DFT results

AlBN2 (P-4m2, No. 115) (shear strain of +1.2% between the [100] and [001] directions) was studied in DFT (PBEsol), where its lowest q = 0 optical phonon frequency ν_opt (minus sign if imaginary) equals 423.6 cm-1 and its mean clamped-ion dielectric constant equals 4.860.
When NiCO3 (R-3c) is measured, the ordered moment is 1.9 μB (for Ni, at 4.5 K, by neutron diffraction, on a powder). NiCO3 (R-3c) was studied in DFT (PBEsol), where its highest spin moment of any atom equals 1.518 μB.
Within PBE+SOC, BaCdF4 (P4/mmm) is found to have an electron effective mass of 0.51 mₑ.
Within DFT (PBEsol), Sn5Ge4Si (Cm) is found to have a V/N of 28.0 Å^3/atom.
Rb2FCl (Pma2, No. 28) (ε_[100] = -0.5%, uniaxial) was studied in DFT (PBE), where its strain energy per atom equals 0.137 meV/atom and its uniaxial stress (tension positive) equals -0.162 GPa.
YSc2GaN4 (I4/mmm) was studied in SevenNet-l3i5 (machine-learned potential), where its C44 equals 114.3 GPa.
In3AlSb4 (Cm, No. 8) (Cm configuration, 33% heteroatomic pairs) was studied in r2SCAN meta-GGA, where its density ρ equals 5.290 g cm⁻³, its mean nearest-neighbour (NN) spacing equals 2.763 Å, its a-axis length equals 29.92 Å, its b lattice parameter equals 4.576 Å, its c lattice constant equals 7.901 Å and its β (conventional cell) equals 94.96 deg.
Sn2CGe (R3m, No. 160) (+0.75% (0001) biaxial strain) was studied in DFT-LDA, where its V/N equals 21.5 Å^3/atom.